{"compound": "monoclinic GaAlSb2", "space_group": "Cm", "system": "biaxially strained by +1.6% in the (001) plane", "method": "LDA", "a-axis length [Å]": 16.25, "lattice parameter b [Å]": 4.369, "c-axis lattice parameter [Å]": 10.14, "crystallographic density Dx [g cm⁻³]": 4.901, "mean nearest-neighbour distance [Å]": 2.641, "shortest Sb nearest-neighbour distance [Å]": 2.625}
{"compound": "BiSbTe3", "system": "sheet, biaxial in-plane strain ε = +0.8%", "method": "GLLB-SC", "calculated E_gap [eV]": 1.3}
{"compound": "AlI3", "system": "sheet, biaxial in-plane strain ε = +3%", "method": "HSE", "calculated E_gap [eV]": 3.5}
{"compound": "rhombohedral Ga2NAs", "space_group": "R3m", "system": "under +0.75% shear between [11-20] and [0001]", "method": "r²SCAN+D3(BJ)-ATM", "N(E) within ~0.2 eV of EF [states/eV per atom]": 0.123}
{"compound": "Bi3SbTe6", "space_group": "Pm", "system": "-2.4% uniaxial strain along [100]", "method": "optB88-vdW", "calculated min. direct gap [eV]": 0.417}
{"compound": "trigonal HfTiVN3", "space_group": "P3m1", "method": "PET-OMAD-S (machine-learned potential)", "bulk modulus K [GPa]": 261}
{"compound": "Ge", "space_group": "P63/mmc", "method": "GGA-PBEsol", "remark": "without LO-TO splitting", "top zone-centre optical mode [cm^-1]": 112, "expt.": "Ge (Fd-3m): highest zone-centre phonon = 301 cm⁻¹ (Raman spectroscopy)"}
{"compound": "cubic PtNiSi", "space_group": "F-43m", "method": "GGA-PBEsol", "a-axis length [Å]": 5.554, "crystallographic density Dx [g cm⁻³]": 10.93, "mean nearest-neighbour distance [Å]": 2.405}
{"compound": "cubic VZr", "space_group": "Pm-3m", "system": "-1.2% strain applied along the [001] axis", "method": "GGA-PBE", "N(E) within ~0.4 eV of EF [states/eV per atom]": 1.138, "largest atomic spin magnetic moment [μ_B]": 2.640}
{"compound": "Al4PAs3", "space_group": "Amm2", "system": "on the lattice of Ga4PAs3", "method": "HSEsol", "calculated E_gap [eV]": 2.0}
{"compound": "orthorhombic In5N2P3", "space_group": "Imm2", "method": "MACE-MPA-0 (machine-learned potential)", "mean atomic volume [A^3/atom]": 22}
{"compound": "orthorhombic MnSiN2", "space_group": "Pna21", "system": "biaxially strained by +0.5% in the (010) plane", "method": "PET-OMat-S (machine-learned potential)", "mean atomic volume [A^3/atom]": 11, "expt.": "unstrained MnSiN2 (Pna21): volume = 10.89 Å³/atom (diffraction)"}
{"compound": "cubic BaSrTi2O6", "space_group": "Fm-3m", "system": "-1% strain applied along the [110] axis", "method": "r²SCAN", "energy relative to the unstrained structure [meV atom⁻¹]": 1.297, "uniaxial tensile stress (negative in compression) [GPa]": -3.076}
{"compound": "orthorhombic Hf3Ti3AuAl2", "space_group": "Amm2", "method": "RPBE", "calculated E_gap [eV]": 0.0}
{"compound": "orthorhombic MnWCoNi", "space_group": "Fmmm", "system": "biaxially strained by +1.5% in the (001) plane", "method": "r²SCAN", "DOS at the Fermi level [states/eV per atom]": 1.054, "energy relative to the unstrained structure [meV atom⁻¹]": 9.597, "avg. in-plane stress (+ = tension) [GPa]": 8.708}
{"compound": "NaLi7O4", "space_group": "R-3m", "method": "MACE-MPA-0 (machine-learned potential)", "remark": "without LO-TO splitting", "top zone-centre optical mode [cm^-1]": 792}
{"compound": "monoclinic InGa3O6", "space_group": "Cm", "system": "biaxially strained by -1% in the (010) plane", "method": "GGA-PBE", "mean atomic volume [A^3/atom]": 12}
{"compound": "orthorhombic Si2N2O", "space_group": "Cmc21", "system": "+3% strain along [010], no Poisson relaxation", "method": "GLLB-SC", "calculated E_gap [eV]": 7.6}
{"compound": "tetragonal ScAlN2", "space_group": "P4/mmm", "system": "biaxially strained by +2.4% in the (100) plane, cell otherwise fixed", "method": "GW (G0W0@LDA)", "calculated min. direct gap [eV]": 1.736}
{"compound": "L10 PtPd", "system": "biaxially strained by +0.75% in the (001) plane", "method": "r²SCAN", "N(E) within ~0.2 eV of EF [states/eV per atom]": 1.764, "mean Fermi speed [10⁵ m/s]": 3.341}
{"compound": "hexagonal AlB5N6", "space_group": "P-62m", "system": "-1.5% strain applied along the [1-100] axis", "method": "GFN1-xTB (tight binding)", "remark": "doubtful", "mh* (harmonic average over directions) [m_e]": 1.277}
{"compound": "monoclinic HfZr3O8", "space_group": "C2/c", "method": "MACE-MPA-0 (machine-learned potential)", "E_f [eV per atom]": -3.5}
{"compound": "trigonal LaY2ScO6", "space_group": "P3m1", "method": "GGA-PBEsol", "E_f [eV per atom]": -3.5}
{"compound": "trigonal MgZn3O4", "space_group": "P3m1", "system": "at 12 GPa", "method": "GGA-PBEsol", "effective mass of electrons [m_e]": 0.23}